## alpha-quartz SiO2 in #152, under biaxial strain of +1% in the (0001) plane
PET-OMat-S+D3(BJ) (machine-learned potential) results
energy relative to the unstrained cell: 0.716 meV/atom
mean in-plane stress, positive in tension: 0.906 GPa

## NiB in Cmcm
DFT (PBEsol) results
electron-phonon coupling constant λ: 0.225
electrons' mean free path at 300 K: 11.63 nm

## PbFCl-type SrFCl
PET-OMAD-S (machine-learned potential) results
shear modulus (Hill average): 25.95 GPa
Young's modulus (Hill average): 66.91 GPa
elastic constant C11: 91.61 GPa
elastic constant C12: 26.16 GPa
elastic constant C13: 41.64 GPa
elastic constant C33: 73.50 GPa
expt.: C11 93.8 GPa (ultrasonic and Brillouin scattering), C12 29.6 GPa (ultrasonic and Brillouin scattering), C33 76.8 GPa (ultrasonic and Brillouin scattering)

## BaSn5 in #191
DFT-LDA results
density of states within about 0.2 eV of the Fermi level: 0.482 states/eV per atom

## CaZn2O3 in #139
SevenNet-0 (machine-learned potential) results
shear modulus (Hill average): 51.58 GPa
Young's modulus (Hill average): 137.1 GPa
elastic constant C11: 196.5 GPa
elastic constant C12: 82.26 GPa
elastic constant C13: 104.2 GPa
elastic constant C33: 242.8 GPa

## anatase TiO2 in I41/amd
DFT (PBE) results
theoretical band gap: 2.12 eV
expt.: band gap 3.2 eV (anatase)

## α-Pt2Si, +0.75% axial strain in the [100] direction
DFT (PBEsol) results
lattice constant c: 5.934 Å
density: 15.11 g/cm³
mean distance to the nearest neighbour: 2.458 Å
shortest distance from Pt to its first shell of neighbours: 2.458 Å
longest distance from Pt to its first shell of neighbours: 2.975 Å
mean transverse strain: -0.295 %
expt.: unstrained Pt2Si (I4/mmm): a = 3.933, c = 5.91 Å; unstrained Pt2Si (α, ZrH2 type, I4/mmm): density 15.196 g/cm³ (at 34 at.% Si, X-ray density)

## alpha-Zr in P63/mmc
DFT (PBEsol) results
resistivity times mean free path, ρλ (in the basal plane): 15.08 10⁻¹⁶ Ω m²
resistivity times mean free path, ρλ (along c): 9.155 10⁻¹⁶ Ω m²

## RuNbN2 in #187
PET-OMat-S (machine-learned potential) results
remark: without LO-TO splitting
top optical phonon: 533 cm-1

## ordered Si0.5Sn0.5 in #187, under biaxial strain of -1.6% in the (0001) plane
r2SCAN meta-GGA results
energy relative to the unstrained cell: 7.060 meV/atom
mean in-plane stress, positive in tension: -2.681 GPa

## wurtzite BN, pressurized to 5 GPa
PBEsol on HSE06 bands with spin–orbit coupling results
electron mobility at 300 K (mean over directions): 2824 cm²/(V s)
electron mobility at 300 K (in the basal plane): 2566 cm²/(V s)
electron mobility at 300 K (along c): 3340 cm²/(V s)
hole mobility at 300 K (mean over directions): 528.6 cm²/(V s)
hole mobility at 300 K (in the basal plane): 591.9 cm²/(V s)
hole mobility at 300 K (along c): 402.0 cm²/(V s)
expt.: BN (cubic, F-43m): hole mobility 500 cm²/(V s) (5e+18 carriers per cm³, Hall mobility, p-type); BN (cubic, F-43m) at ambient pressure: electron mobility 200 cm²/(V s) (300 K); BN (zincblende, F-43m): electron mobility 200 cm²/(V s) (n-type, highest achieved, donor density 6e16 cm-3)

## ordered TiTa0.5Nb0.5C2 in #123
MACE-MPA-0 (machine-learned potential) results
lowest optical phonon at the zone centre (negative if imaginary): 124.9 cm⁻¹